| Compound | Symmetry | System | Theory | Calculated band gap [eV] | measured |
|---|---|---|---|---|---|
| silver(I) arsenate | C2/c | - | r2SCAN meta-GGA | 0.32 | Ag3AsO4 (P-43n): band gap = 1.55 eV (powder, diffuse reflectance) |
| Pd2 Sb1 Sc1 | Fm3̄m | - | HSE06 hybrid DFT | 0.00 | - |
| ordered HfZrMo₀.₇₅W₀.₂₅Ir | P4̄3m | +3% (001) biaxial strain, out-of-plane dimension fixed | r2SCAN-L | 0.00 | - |
| ordered Sc₀.₁₂₅Al₀.₇₅Ga₀.₁₂₅N | P3m1 | - | HSE06 hybrid DFT | 3.99 | - |
| Zr3TiS8 | Cmmm | - | r2SCAN meta-GGA | 0.48 | - |
| RhCu | Pm-3m | - | r2SCAN meta-GGA | 0.00 | - |
| Cd1 Pb2 S5 Sn2 | R3̄m | +1% (0001) biaxial strain, out-of-plane dimension fixed | HSE06 hybrid DFT | 0.70 | - |
| Cd1 F6 Ga1 In1 | P312 | - | HSE06 hybrid DFT | 3.52 | - |
| C₈H₆As₂O₂Te₄ | P1̄ | pressurized to 1.5 GPa | HSE03 | 0.00 | - |
| 24R-silicon carbide | R3m | - | DFT (PBEsol) | 1.60 | band gap = 2.73 eV (24R) |
| ordered In₀.₃₇₅Ga₀.₅Al₀.₁₂₅As | Pm | -1% (010) biaxial strain | HSE06 hybrid DFT | 0.81 | - |
| HTT La₂NiO₄ | - | +2% (001) biaxial strain, out-of-plane dimension fixed | DFT (PBEsol) | 0.00 | unstrained La2NiO4 (K2NiF4 type, I4/mmm): band gap = 4.0 eV |
| UFeAs2 | P4/nmm | +2% uniaxial strain along [100] | PBEsol+SOC | 0.00 | - |
| Co1 Hf2 Ni1 Si4 | Pm | fixed Ti₂CoNiSi₄ cell | HSE06 hybrid DFT | 0.00 | - |
| ordered Cd₀.₂₅Hg₀.₇₅Te | R3m | - | HSE06 hybrid DFT | 0.18 | - |
| Ag6 As1 O8 P1 | R3 | -4.5% (101̄0) biaxial strain, out-of-plane dimension fixed | LC-ωPBE | 7.01 | - |
| C3 Ge3 Si4 | R3m | fixed Sn₃Si₄C₃ cell | DFT (PBEsol) | 0.00 | - |
| NiPt3O8 | P-3m1 | +2.25% biaxial strain in the (0001) plane | HSE06 hybrid DFT | 1.91 | - |
| C₄H₄BI₃N₂ | P1̄ | - | optPBE-vdW | 1.44 | - |
| HfCoPdIn | F-43m | - | BEEF-vdW | 0.00 | - |
| Cr2 Cu2 S6 Sb1 | C2/m | 120° spiral spin structure | DFT (PBEsol) | 0.00 | - |
| IrPtNi3Al5 | P4mm | +2.4% biaxial strain in the (001) plane | r2SCAN meta-GGA | 0.00 | - |
| Ag5 Mn1 | Cmmm | - | PBEsol+DMFT | 0.00 | - |
| PdCu2Al3 | P4/mmm | +1.6% biaxial strain in the (001) plane | r2SCAN meta-GGA | 0.00 | - |